With the RPA on formation and cohesion (on PBEsol's orbitals), we obtain for As2 Ba1 Sr2 (P-3m1) a cohesive energy in the random-phase approximation of 3.35 eV per atom.

With the RPA on formation and cohesion (on PBE's orbitals), we obtain for B12 Br1 Cs3 H12 (R-3m) a cohesive energy in the random-phase approximation of 4.01 eV per atom and an energy of formation from the elements within the RPA of -0.53 eV per atom.

Calculations on magnesium orthovanadate (R-3m) with the RPA on formation and cohesion (on PBEsol's orbitals) yield a cohesive energy in the random-phase approximation of 5.27 eV per atom and an energy of formation from the elements within the RPA of -2.70 eV per atom.

Calculations on As1 Hg1 K1 (P6_3/mmc) with the RPA on formation and cohesion (on PBEsol's orbitals) yield a cohesive energy in the random-phase approximation of 1.72 eV per atom.

With the RPA on formation and cohesion (on PBEsol's orbitals), we obtain for Mg2 Ru1 Sc2 (I4/mmm) a cohesive energy in the random-phase approximation of 3.61 eV per atom and an energy of formation from the elements within the RPA of -0.32 eV per atom.

With the RPA on formation and cohesion (on PBEsol's orbitals), we obtain for B4 Sc1 Ti1 (P6/mmm) a cohesive energy in the random-phase approximation of 5.96 eV per atom.

Calculations on B33 ZrAl with the RPA on formation and cohesion (on PBEsol's orbitals) yield a cohesive energy in the random-phase approximation of 5.09 eV per atom.

Calculations on Ti2GaAl (P4/mmm) with the RPA on formation and cohesion (on PBEsol's orbitals) yield a cohesive energy in the random-phase approximation of 4.10 eV per atom.

With the RPA on formation and cohesion (on PBEsol's orbitals), we obtain for rubidium tetrafluoroborate (Pnma) a cohesive energy in the random-phase approximation of 4.60 eV per atom and an energy of formation from the elements within the RPA of -3.16 eV per atom. As measured, RbBF4 (Pnma) has a formation enthalpy of -1880 kJ/mol, or -3.247 eV/atom (298.15 K, National Bureau of Standards critical evaluation of thermochemical measurements).

Calculations on Ti4Ga3 (P6/mmm) with the RPA on formation and cohesion (on PBEsol's orbitals) yield a cohesive energy in the random-phase approximation of 4.09 eV per atom.

Calculations on Ge1 Pd3 (Pnma) with the RPA on formation and cohesion (on PBEsol's orbitals) yield a cohesive energy in the random-phase approximation of 4.03 eV per atom and an energy of formation from the elements within the RPA of -0.46 eV per atom.

Calculations on Ca2AsF (Pmmn) with the RPA on formation and cohesion (on PBEsol's orbitals) yield a cohesive energy in the random-phase approximation of 3.91 eV per atom.